Task: estimate the optB88-vdW result for rhombohedral palladium in R-3m.
Answer: volume 15.5 Å^3/atom
In experiments on Pd (Fm-3m), the volume is 14.71 Å³/atom (diffraction).

Task: estimate the HSE06 result for Y5Si2O12 in C2/m.
Answer: volume 12.1 Å^3/atom